Simulation summary

r²SCAN gives MgZr7 (Immm, No. 71) an atomic volume of 23.3 Å3/atom. r²SCAN predicts that ordered Ta0.3Nb0.7 (C2/m, No. 12) ((010) in-plane biaxial strain of -0.5%) has a lattice parameter along the a axis of 13.56 Å, a length of lattice vector b of 4.696 Å, a c-axis lattice parameter of 5.693 Å, a D_calc of 11.04 g/cm^3, a mean nearest-neighbour (NN) spacing of 2.838 Å and a shortest Ta nearest-neighbour distance of 2.842 Å. r2SCAN+SOC predicts that Mo2VSe2Te4 (P3m1, No. 156) has a total magnetic moment per atom of 0.12 μB/atom. PBEsol gives AlPd3 (Pm-3m, No. 221) an enthalpy of formation of -0.63 eV per atom. PBEsol predicts that MgBeZn2O4 (I-42m) has a min. optical phonon freq. at Γ (imag. as negative) of 164.6 cm-1, a mean electronic dielectric constant ε∞ of 3.822, an isotropically averaged refractive index n(λ → ∞) of 1.955 and a birefringence (ne − no) of 0.003. OFR2 gives IrAu7 (Fm-3m) an atomic volume of 16.7 Å3/atom. PBEsol gives Ni4InGa5 (Cm) an enthalpy of formation of -0.40 eV per atom. In the lab, PuSb (Fm-3m) shows a saturation moment per atom of 0.34 μB (single crystal, 5 K, SQUID magnetization). LDA gives rock-salt plutonium monoantimonide a total magnetic moment per atom of 2.50 μB/atom. PBEsol predicts that VCu3 (Pm-3m) (remark: doubtful) has an arithmetic mean of the Voigt and Reuss shear moduli of 51.32 GPa, a VRH-averaged elastic modulus E of 138.6 GPa, a Poisson's ratio (Voigt–Reuss–Hill average) of 0.350, a longitudinal acoustic velocity (polycrystalline average) of 5.229 km s⁻¹, a speed of sound (shear waves, polycrystal) of 2.509 km s⁻¹ and a Debye temperature from elastic constants of 363.8 K. PBEsol+U gives MoSbF6 (R-3, No. 148) a total magnetic moment per atom of 0.38 μB/atom. PBEsol predicts that Nb2NiPt (Pmm2, No. 25) (pressure: 2 GPa) has an atomic volume of 14.9 Å3/atom. r²SCAN gives V3Ni (Pm-3n) (+1.2% biaxial strain in the (001) plane) an atomic volume of 12.7 Å3/atom. r²SCAN predicts that SnGeCSi5 (P222, No. 16) has a calculated VBM–CBM gap of 0.00 eV. PET-OMat-S (machine-learned potential) predicts that Ru3WGe4 (R3, No. 146) has an arithmetic mean of the Voigt and Reuss shear moduli of 69.41 GPa, a VRH-averaged elastic modulus E of 184.1 GPa, a single-crystal elastic constant C11 of 284.0 GPa, a single-crystal elastic constant C12 of 122.6 GPa, a single-crystal elastic constant C13 of 114.8 GPa and a single-crystal elastic constant C33 of 315.0 GPa. PET-OMat-S (machine-learned potential) predicts that CdCo3V4O12 (Im-3, No. 204) has a min. optical phonon freq. at Γ (imag. as negative) of -253.5 cm-1. rVV10 predicts that HfMoPtS6 (Cm, No. 8) has an enthalpy of formation of -0.87 eV per atom. PET-OMat-S (machine-learned potential) predicts that Ta5Mn3 (P4/mmm, No. 123) has an atomic volume of 15.4 Å3/atom. SevenNet-0 (machine-learned potential) predicts that SnBi4S7 (Cm, No. 8) (-3% uniaxial strain parallel to [100]) has an energy difference ΔE with respect to the unstrained lattice of 1.838 meV/atom and a uniaxial stress (tension positive) of -0.714 GPa. PET-OMat-S (machine-learned potential) gives ordered MgZr0.5Hf0.5N2 (P2/m, No. 10) an arithmetic mean of the Voigt and Reuss shear moduli of 123.3 GPa, a VRH-averaged elastic modulus E of 299.3 GPa, a Poisson's ratio (Voigt–Reuss–Hill average) of 0.214, a longitudinal acoustic velocity (polycrystalline average) of 7.077 km s⁻¹, a speed of sound (shear waves, polycrystal) of 4.268 km s⁻¹ and a Debye temperature from elastic constants of 622.8 K. AM05 gives Sr2BiTaO6 (Fm-3m, No. 225) an atomic volume of 15.5 Å3/atom. rVV10 gives C6H8Al2O4 (P-1, No. 2) (+2% uniaxial strain parallel to [001]) a calculated VBM–CBM gap of 2.77 eV. MACE-MPA-0+D3(BJ) (machine-learned potential) predicts that KSeO4 (P-1) has an enthalpy of formation of -1.18 eV per atom. r2SCAN+D3(BJ) gives HfCuGa2 (Cmcm, No. 63) (pressure: 8 GPa) an atomic volume of 14.6 Å3/atom. PBEsol predicts that ordered Ga1.5Al1.5N2P (P3m1, No. 156) has an atomic volume of 13.5 Å3/atom. r²SCAN predicts that HfNb3N2 (P4mm) has an enthalpy of formation of -1.02 eV per atom. HSE06 predicts that SrRuTeO6 (P312, No. 149) has a calculated VBM–CBM gap of 1.93 eV. Measurements on unstrained AgInS2 (chalcopyrite, I-42d) find a band gap of 1.9 eV (298 K, low-temperature form). r²SCAN gives chalcopyrite silver indium sulfide (uniaxially strained by -1.5% along [110], zero transverse strain) a calculated VBM–CBM gap of 0.83 eV. PBEsol gives Ni3P2 (P4/mbm, No. 127) (pressure: 6 GPa) an average DOS within approximately ±0.2 eV of the Fermi level of 0.251 states/eV per atom. LDA gives Si2CO6 (C2, No. 5) a calculated VBM–CBM gap of 6.11 eV. SCAN gives TaCuAgAl (F-43m, No. 216) (remark: doubtful) an average DOS within approximately ±0.2 eV of the Fermi level of 0.568 states/eV per atom and an average Fermi velocity of 3.808 10⁵ m/s. Experiment gives unstrained MgGeO3 (Pbca) a highest zone-centre phonon of 903 cm⁻¹ (powder, micro-Raman spectroscopy). rigid-ion Morse (force field) predicts that MgGeO3 (Pbca) (-2.25% biaxial strain in the (001) plane) (remark: without LO-TO splitting) has a top zone-centre optical mode of 1040 cm-1. PET-OMAD-S+D3(BJ) (machine-learned potential) gives C18H12Br4 (P-1) (+1.2% biaxial strain in the (001) plane) an atomic volume of 12.1 Å3/atom.